{"compound": "tetragonal PWO(001) surface", "system": "film 8.9 angstroms in thickness", "method": "PBE", "calculated band gap [eV]": 2.96, "experiment": "bulk PbWO4 (I41/a): optical gap = 4.3 eV (exciton peak from polarized reflectivity)"}
{"compound": "tantalum nitride", "system": "(11-20)-oriented film, about 10 Å thick, with niobium in place of the outermost tantalum", "method": "r2SCAN", "calculated band gap [eV]": 0.00}